Computed values

Cs3La3Te5S (Cm)
functional: TM
cell volume per atom: 40.7 Å3/atom

SrMg2P2 (P-3m1), +1.6% uniaxial strain along [0001]
functional: N12-SX
calculated E_g: 2.10 eV

K2LiAlH6 (Fm-3m), at 4.5 GPa
functional: DFT-LDA
lowest zone-center optical phonon frequency (negative if imaginary): 185.9 cm⁻¹
average high-frequency dielectric constant: 3.936
isotropically averaged refractive index n(λ → ∞): 1.984
n_e − n_o: 0.000

B35 FeGe
functional: DFT (PBEsol)
cell volume per atom: 13.8 Å3/atom
lab value: FeGe (P213): volume = 12.89 Å³/atom (diffraction)